First-principles data

Formula & Symmetry & Theory & Mean atomic volume [Å3/atom] & lab value \\
\hline
cubic PbHfO$_{3}$ & Pm-3m & PBEsol & 14.0 & PbHfO3 (Pbam): volume 14.12 Å³/atom (diffraction) \\